Calculated properties

1. SrCo2As2(101) [I4/mmm], 11.1 Å film: PBE vacuum work function 4.23 eV
2. Ba2Li2CS(11-20) [P-6m2], 4.1 Å film: PBEsol vacuum work function 2.12 eV
3. RuCoNi(11-20) [P3m1], 5.1 Å film: PBEsol vacuum work function 4.57 eV
4. NiFe(001) [Pmma], 12.9 Å film: r2SCAN vacuum work function 4.60 eV
5. MnO (manganous oxide), film, in (110) orientation,, about 9 Å thick, with Cd for the outermost Mn: PBEsol vacuum work function 4.48 eV
6. Ta2NbC3(001) [Immm], 4.7 Å film: r2SCAN vacuum work function 4.15 eV
7. WGeSi(100) [Ibam], 4.0 Å film: LDA vacuum work function 4.99 eV
8. ordered Sc0.6In0.4N(100) [C2/m], 9.2 Å film: WC vacuum work function 4.96 eV
9. HfTiSe4 [C2/m], sheet, 1 layer: rVV10 vacuum work function 5.42 eV
10. SbTaSe4, nanosheet: PBEsol vacuum work function 5.57 eV
11. NiCu2Al3(10-10) [P-3m1], 3.6 Å film: PBEsol vacuum work function 4.14 eV
12. trigonal Te [P3121], (0001) surface, 9.9 Å film: HSEsol vacuum work function 4.74 eV [measured: Te (P3121): work function = 4.95 eV]